Benchmark for Ba5In4Bi5 (P4nc)

Debye temperature
- calculated, r2SCAN+rVV10: 139 K
- experiment: 134 K (tetragonal, noncentrosymmetric, single crystal, calorimetric, specific heat)

Band gap
- calculated, DFT (r2SCAN): 0.00 eV
- calculated, r2SCAN+rVV10: 0.00 eV
- experiment: 0 eV (a metal, no gap)